First-principles data

Crystal & Symmetry & Theory & Result & measured \\
\hline
SrRu$_{2}$As$_{2}$ & I4/mmm & DFT (PBEsol) & theoretical density 7.652 g cm⁻³; average nearest-neighbor distance 2.594 Å; lattice constant a 4.170 Å; lattice parameter c 10.97 Å; average nearest-neighbor distance at the 16-coordinate Sr site 3.384 Å & a = 4.171, c = 11.184 Å (ThCr2Si2-type tetragonal, powder XRD) \\
KRbAsOF$_{5}$ & Imm2 & r2SCAN meta-GGA & theoretical density 3.478 g cm⁻³; average nearest-neighbor distance 2.018 Å; lattice constant a 5.724 Å; unit-cell edge length b 5.837 Å; lattice parameter c 8.874 Å; average distance d$_{avg}$ from Rb to the 12 nearest atoms 2.995 Å & - \\